compound, symmetry, theory, remark, formation energy per atom [eV per atom], observed
C₂Mo₂V, "R-3m, #166", PET-OMat-S (machine-learned potential), -, -0.27, -
Ga₃SSeTe, "Cm, #8", r²SCAN, doubtful: it includes the strain energy of another functional's geometry, -0.62, -
LaZn₄, "Cmcm, #63", PBEsol+D3, doubtful: it includes the strain energy of another functional's geometry, -0.26, "formation enthalpy -162 kJ/mol (powder, 298 K, solution calorimetry in liquid tin)"
Pb3SSe2, C2/c, r²SCAN, -, -0.68, -
FeO₆RuSr, "P312, #149", r²SCAN, -, -1.68, -
MgS₂Zn, "Cm, #8", r²SCAN, -, -1.31, -
Si2SO3, C2, r²SCAN, -, -2.42, -
Pb₃S₃SeSn, "R3m, #160", GGA-PBEsol, -, -0.53, -
AlBa₂Pt, "R3m, #160", WC, doubtful: it relaxed to a cell whose proportions differ from the given one's by over 8%, -0.61, -
GeNiO₄Zn, "Cmcm, #63", MS2, not the ground state; doubtful: it includes the strain energy of another functional's geometry, -1.54, -
AuCZr₃, "Cmcm, #63", MACE-MPA-0 (machine-learned potential), -, -0.68, -
At₃In, "C2/m, #12", MS-B86bl, doubtful: it includes the strain energy of another functional's geometry, -0.65, -